Calculated properties

PBEsol gives orthorhombic W₂GeSi₃ (Cmmm) a volume per atom of 14 Å³ per atom.
rigid-ion Morse (force field) predicts that tetragonal strontium tin titanium oxide Sr₂SnTiO₆ (P4/mmm) has a volume per atom of 13 Å³ per atom.
PBEsol predicts that ZnV2O6 (C2) (+1.5% uniaxial strain along [001]) has a volume per atom of 13 Å³ per atom. Measurements on unstrained ZnV2O6 (C2) find a volume of 11.07 Å³/atom (diffraction).
GFN1-xTB (tight binding) gives rhombohedral Ti₄CN₃ (R3̄m) (+0.75% biaxial strain parallel to (0001)) a volume per atom of 9 Å³ per atom.
PBEsol gives Sn2Si3C5 (R3m) a volume per atom of 13 Å³ per atom.
LDA predicts that rhombohedral Mo-Ru-Co compound Mo₄RuCo (R3̄m) (P = 3 GPa) has a volume per atom of 15 Å³ per atom.
GFN1-xTB (tight binding) gives tetragonal platinous sulfide (-0.75% biaxial strain parallel to (001)) (remark: doubtful: it relaxed to a cell whose proportions differ from the given one's by over 8%) a volume per atom of 19 Å³ per atom. When unstrained PtS (P42/mmc) is measured, the volume is 18.36 Å³/atom (diffraction).
PBE predicts that tetragonal GeSi₃O₈ (P4̄m2) (P = 3 GPa) has a volume per atom of 18 Å³ per atom.
SevenNet-0 (machine-learned potential) predicts that triclinic Nb₄O₅S₅ (P1̄) has a volume per atom of 23 Å³ per atom.
PET-MAD-S 1.6 (machine-learned potential) predicts that WMoO6 (P4/mmm) (P4/mmm order with 33% unlike pairs) has a volume per atom of 14 Å³ per atom.
r²SCAN gives tetragonal yttrium protactinium oxide YPaO₄ (I4₁/amd) (+1.5% biaxial strain parallel to (001)) a volume per atom of 13 Å³ per atom.
PBEsol predicts that trigonal C₅Si₃ (P3m1) has a volume per atom of 9 Å³ per atom.
GFN1-xTB (tight binding) gives monoclinic titanium tin carbide Ti₅SnC₆ (C2/m) a volume per atom of 10 Å³ per atom.
LDA gives 4H-zinc(II) sulfide (P6₃mc) a volume per atom of 19 Å³ per atom. Experiment gives it a volume of 19.81 Å³/atom (4-layer polytype, diffraction).
PET-MAD-S 1.6 (machine-learned potential) predicts that hexagonal Na₂NI (P6̄m2) has a volume per atom of 25 Å³ per atom.
PBE+D3 gives ilmenite magnesium metastannate (P = 2.5 GPa) a volume per atom of 12 Å³ per atom.
optB88-vdW gives YScSb4 (Amm2) a volume per atom of 26 Å³ per atom.
LDA gives tetragonal cobalt nickel silicide CoNi₄Si₁₀ (I4/m) a volume per atom of 13 Å³ per atom.
LDA gives CoWP (Pnma) (at 12 GPa) a volume per atom of 11 Å³ per atom.
PBEsol gives tetragonal magnesium copper iron oxide Mg₁₄CuFeO₁₆ (P4/mmm) a volume per atom of 9 Å³ per atom.
PBEsol predicts that cubic magnesium zinc sulfide MgZn₃S₄ (Pm3̄m) (P = 10 GPa) has a volume per atom of 15 Å³ per atom.
PBEsol gives Li2La2Si2Ge (Cmc21) a volume per atom of 21 Å³ per atom.
PET-MAD-S 1.6+D3(BJ) (machine-learned potential) gives cubic KNaGeF₆ (F4̄3m) a volume per atom of 15 Å³ per atom.
PET-OMat-S (machine-learned potential) predicts that WC (P63mc) has a volume per atom of 13 Å³ per atom. In the lab, WC (P-6m2) shows a volume of 10.32 Å³/atom (diffraction).